We ran HSE06+BSE on orthorhombic SrIBr (Pnma, #62) and found that its refractive index at λ = 589 nm from the Bethe–Salpeter equation is 2.228. We ran MGGAC on cubic NaBaBi (F-43m, #216) and found that its electron band mass is 0.21 m_0. When cubic RaSnO$_3$ (Pm-3m, #221) is calculated with LDA, the computed min. direct gap is 0.914 eV. When cubic antiperovskite Sr3SiO (Pm-3m) is calculated with BEEF-vdW, the longitudinal sound speed in the polycrystalline material is 4.997 km/s, the transverse sound velocity v$_t$ of the polycrystalline aggregate is 3.133 km/s and the θ$_D$ from the mean sound velocity is 346.2 K. We ran HSE06 on rhombohedral NbAl$_4$ (R-3m, #166) and found that its lowest Γ-point phonon frequency excluding acoustic modes (imaginary reported as negative) is 89.28 cm-1. We ran MACE-MPA-0 (machine-learned potential) on Sr2CuAuO4 (P4/mmm) and found that its cell volume per atom is 16 Å³ per atom. We ran PBEsol on cubic CrAg$_3$S$_4$ (P-43m, #215) and found that its B$_0$ is 29 GPa. When tetragonal TaNbRu$_4$Ni$_2$ (I4/mmm, #139) is calculated with HISS, the lowest Γ-point phonon frequency excluding acoustic modes (imaginary reported as negative) is 95.67 cm-1. We ran r²SCAN on trigonal CoAuCu (P3m1, #156) (biaxially strained by +3% in the (11-20) plane) and found that its unit-cell parameter a is 2.756 Å, its c-axis lattice parameter is 6.690 Å, its theoretical density is 12.39 g cm⁻³, its average nearest-neighbor distance is 2.583 Å, its minimum distance from Cu to its nearest neighbors is 2.551 Å and its maximum distance from Cu to its first-shell neighbors is 2.866 Å. We ran CAM-B3LYP on tetragonal Cd$_2$AsI (I-42d, #122) (at 2 gigapascals) and found that its computed min. direct gap is 3.903 eV. We ran optB88-vdW on trigonal Ti$_3$S$_2$Se$_4$ (P3m1, #156) and found that its near-Fermi-level density of states (DOS, window half-width ≈ 0.2 eV) is 0.257 states/eV per atom. We ran r²SCAN on trigonal RbLiSnCl$_6$ (P312, #149) and found that its lowest Γ-point phonon frequency excluding acoustic modes (imaginary reported as negative) is 49.83 cm-1, its average electronic part of the relative permittivity is 2.540, its zero-frequency electronic refractive index (directional average) is 1.594 and its birefringence n$_∥$ − n$_⊥$ relative to the optic axis is -0.073. We ran N12-SX on ScYIr4 (F-43m) and found that its near-Fermi-level density of states (DOS, window half-width ≈ 0.2 eV) is 0.528 states/eV per atom. When trigonal B$_3$AlAsSb$_3$ (P3m1, #156) is calculated with mBEEF, the near-Fermi-level density of states (DOS, window half-width ≈ 0.2 eV) is 0.136 states/eV per atom. We ran PBEsol on CdSb-type ZnAs and found that its cell volume per atom is 19 Å³ per atom. As measured, it has a volume of 19.46 Å³/atom (100 K, diffraction). We ran HISS on orthorhombic TaMo$_3$Au$_2$ (Amm2, #38) and found that its near-Fermi-level density of states (DOS, window half-width ≈ 0.2 eV) is 0.458 states/eV per atom. When tetragonal Ta$_3$TiRh$_2$ (P4mm, #99) is calculated with r²SCAN, the theoretical density is 13.50 g cm⁻³, the average nearest-neighbor distance is 2.743 Å, the unit-cell parameter a is 3.184 Å, the c-axis lattice parameter is 9.662 Å and the avg. 1NN shell distance (Ta site) is 2.943 Å. When triclinic SrCaN$_2$H (P-1, #2) is calculated with PBEsol, the B$_0$ is 44 GPa. When orthorhombic ZrTiSi$_2$O$_8$ (Immm, #71) is calculated with B1WC, the computed energy gap is 2.7 eV. When monoclinic InGaPBi (Cc, #9) is calculated with r²SCAN, the average nearest-neighbor distance at the 2-coordinate In site is 2.586 Å. We ran rVV10 on cubic Mo$_7$Ge (Pm-3, #200) and found that its near-Fermi-level density of states (DOS, window half-width ≈ 0.2 eV) is 0.835 states/eV per atom. When Pd3TeSe5 (R3) is calculated with MACE-MPA-0 (machine-learned potential), the cell volume per atom is 22 Å³ per atom. When delta-GaSe (uniaxially strained by +2% along [11-20]) is calculated with PBEsol+D3, the energy relative to the unstrained structure is 2.339 meV per atom and the uniaxial stress σ (positive in tension) is 1.651 GPa. When orthorhombic Be$_4$SO$_3$ (Amm2, #38) (biaxially strained by -2% in the (001) plane) is calculated with r²SCAN+D3(BJ), the cell volume per atom is 9 Å³ per atom. When monoclinic AlBN$_2$ (Cm, #8) (at 1.5 gigapascals) is calculated with optB88-vdW, the computed min. direct gap is 3.560 eV. We ran PBEsol on CuAl3P2Se2 (P-4m2) and found that its lowest Γ-point phonon frequency excluding acoustic modes (imaginary reported as negative) is 60.06 cm-1. We ran PBEsol on tetragonal AlInSb$_2$ (P-4m2, #115) and found that its cell volume per atom is 32 Å³ per atom. When monoclinic NbP$_2$ (C2/m, #12) is calculated with SG4, the enthalpy of formation is -0.8 eV per atom. When rhombohedral Ga$_4$AlAsBi$_4$ (R3m, #160) (lattice parameters set to Ga$_4$AlAsSb$_4$ values) is calculated with rev-vdW-DF2, the computed energy gap is 0.0 eV. We ran SevenNet-0 (machine-learned potential) on rhombohedral CaZrN$_2$ (R-3m, #166) and found that its lowest Γ-point phonon frequency excluding acoustic modes (imaginary reported as negative) is 108.2 cm-1. When Zr2AuAg (Pmm2) is calculated with PET-OMat-S (machine-learned potential), the B$_0$ is 112 GPa. We ran r²SCAN on tetragonal TiAuAl$_2$ (P4/mmm, #123) and found that its lowest Γ-point phonon frequency excluding acoustic modes (imaginary reported as negative) is 132.8 cm-1.